DFT results

Within BLYP, B6 Si1 (space group Pm-3m, #221) (remark: from a calculation that gave no moduli) is found to have a C11 of 385 GPa, a C12 of 19.1 GPa, a C13 of 19.1 GPa, a C33 of 385 GPa, a C44 of -3.0 GPa and a C66 of -3.0 GPa.
α-Fe2O3 was studied in PBE, where its polycrystalline shear modulus G equals 68.4 GPa, its isotropic Young's modulus equals 181 GPa, its effective isotropic Poisson ratio equals 0.323, its C11 equals 282 GPa, its C12 equals 136 GPa and its C13 equals 111 GPa. Experimentally, it has a shear modulus of 91.04 GPa (α-Al2O3 type (trigonal), polycrystal, 298 K, resonance), a Young's modulus of 200 GPa (hematite, approximate), a Poisson's ratio of 0.308 (hematite, polycrystal, 298 K, ultrasonic interferometry) and a C11 of 355.9 GPa (single crystal, 298 K, ultrasonic).
Within r2SCAN0, Ag2MoI4O14 (space group C2/c) is found to have an E_f of -0.54 eV atom⁻¹.
Ba1 Gd2 O5 Zn1 (space group Pnma, #62) (structure relaxed with r2SCAN+rVV10) was studied in HSE06 (remark: on the structure from r²SCAN+rVV10, of the electrons alone, at long wavelengths), where its refr. index equals 2.03 and its birefringence Δn equals 0.0223.
Within OFR2, Ga2 Ge1 S6 Sn1 (space group Fdd2, #43) is found to have an E_f of -0.53 eV atom⁻¹.
As1 Se2 Tl1 (space group P2_1/c, #14) was studied in r2SCAN, where its lattice parameter a equals 6.363 angstrom, its unit-cell edge length b equals 24.209 angstrom, its lattice parameter c equals 12.725 angstrom and its lattice angle β equals 108.54 degrees.
monoclinic double perovskite Sr2YNbO6 was studied in PBE0, where its low-frequency dielectric constant equals 31.6. Experiment gives it a static permittivity of 32 (ceramic, microwave frequency).
NaCl-type NaI was studied in PBEsol, where its lattice parameter a equals 6.417 angstrom. When it is measured, a = 6.46 Å (rock-salt (B1), 298 K).
B3 Cs1 Ge1 O7 (space group Pna2_1, #33) was studied in optB88-vdW, where its atomic volume equals 13.7 A^3/atom. Experimentally, B3 Cs1 Ge1 O7 (Pna21) has a volume of 13.69 Å³/atom (293 K, diffraction).
Ag2 Ba1 S4 Sn1 (space group I222, #23) was studied in PBEsol, where its atomic volume equals 24.2 A^3/atom. In the lab, Ag2 Ba1 S4 Sn1 (I222) shows a volume of 24.78 Å³/atom (diffraction).
Cu2 S4 Si1 Zn1 (space group Pmn2_1, #31) (r2SCAN-optimized structure) was studied in r2SCAN0, where its calculated direct gap Eg^dir equals 3.63 eV. As measured, Cu2 S4 Si1 Zn1 (Pmn21) has a smallest direct gap of 3.32 eV (wurtz-stannite, 300 K).
Eu2 O6 S1 (space group C2/c, #15) was studied in HSEsol, where its E_f equals -2.57 eV atom⁻¹.
Bi2 Cl8 Hg3 S2 (space group C2/m, #12) (structure relaxed with r2SCAN+rVV10) was studied in PBE0, where its calculated direct gap Eg^dir equals 4.82 eV. When Bi2 Cl8 Hg3 S2 (C2/m) is measured, the optical gap is 3.26 eV (at an unstated temperature, by optical measurement).
Within revPBE, spinel CdCr2S4 (space group Fd-3m) is found to have a net spin moment of 0.86 μ_B/atom. As measured, it has a saturation moment per atom of 0.86 μB (spinel).
rutile MgF2 (space group P42/mnm) was studied in HSE06, where its calculated energy gap equals 9.36 eV. Measurements on MgF2 (P42/mnm) find a band gap of 12.4 eV (reflectance).
B4 Be4 Na2 O11 (space group P1, #1) was studied in PBE+D3, where its E_f equals -2.52 eV atom⁻¹.
perovskite BaSnO3 was studied in vdW-DF3-opt2, where its C33 equals 276 GPa, its C44 equals 95.6 GPa and its C66 equals 95.6 GPa.
zircon LuVO4 was studied in LDA (remark: the highest of several in any direction), where its LO(Γ) frequency equals 977 cm^-1.
galenobismutite (PbBi2S4) was studied in revPBE (remark: it relaxed far from the starting structure), where its E_f equals -0.37 eV atom⁻¹.
antifluorite Mg2Ge (space group Fm-3m) was studied in PET-OMat (a learned potential that was trained on PBE), at its own relaxed structure and not DFT's, where its E_f equals -0.27 eV atom⁻¹. Experimentally, it has a formation enthalpy of -115.2 kJ/mol (cubic, 298 K).
Within PET-OMat (a learned potential that was trained on PBE), at its own relaxed structure and not DFT's, monoclinic KClO3 is found to have an atomic volume of 18.8 A^3/atom. In experiments on it, the volume is 17.05 Å³/atom (diffraction).
Within r2SCAN, tetragonal ZnF2 is found to have a C33 of 206 GPa, a C44 of 37.7 GPa and a C66 of 85.8 GPa. Measurements on ZnF2 (P42/mnm) find a C33 of 192.2 GPa, a C44 of 39.5 GPa and a C66 of 80.7 GPa.
CoGa2O4 (space group Imma) was studied in rVV10, where its lattice parameter a equals 5.868 angstrom, its unit-cell edge length b equals 6.032 angstrom and its lattice parameter c equals 8.516 angstrom.
Within r2SCAN+U, MgFe2O4 (space group Imma) is found to have a net spin moment of 0.00 μ_B/atom. As measured, MgFe2O4 (spinel, Fd-3m) has a saturation moment per atom of 0.157 μB (0 K).
Within r2SCAN, Heusler Cu2MnIn is found to have a net spin moment of 1.01 μ_B/atom. As measured, it has a saturation moment per atom of 1 μB.
Si2ON2 (space group Cmc21) was studied in MS2, where its calculated direct gap Eg^dir equals 5.49 eV.
corundum-type V2O3 (space group R-3c, #167) was studied in vdW-DF3-opt2, where its lattice parameter a equals 4.812 angstrom and its lattice parameter c equals 14.253 angstrom. In experiments on it, a = 4.954, c = 14.008 Å (karelianite).
Ni3 O6 Te1 (space group R3, #146) was studied in LDA, where its longitudinal sound speed cl equals 6.78 km/s, its shear sound velocity equals 3.33 km/s and its T_Debye equals 520 K.
Cu6 La4 Mn1 S10 (space group P-1, #2) was studied in optB88-vdW, where its Mn spin moment equals 4.16 Bohr magnetons.
ZnAs2 (space group P21/c) was studied in revTPSS, where its E_f equals -0.07 eV atom⁻¹. Experiment gives it a formation enthalpy of -73.61 kJ/mol (emf of a molten-salt cell).
Zr2InC MAX phase (r2SCAN-optimized structure) was studied in RPA, where its incompressibility equals 131 GPa. In experiments on it, the bulk modulus is 127 GPa (211 MAX phase, hexagonal, powder, high-pressure XRD in DAC).
Within vdW-DF2, alpha-ZrCr2 is found to have an incompressibility of 165 GPa. In the lab, ZrCr2 (Fd-3m) shows a bulk modulus of 162 GPa (C15).